CsEuS2 (R-3m): calculated and measured properties

Lattice constant c
- calculated, GGA-PBEsol: 23.68 Å
- lab: 24.026 Å

Lattice constant a
- calculated, GGA-PBEsol: 4.149 Å
- lab: 4.137 Å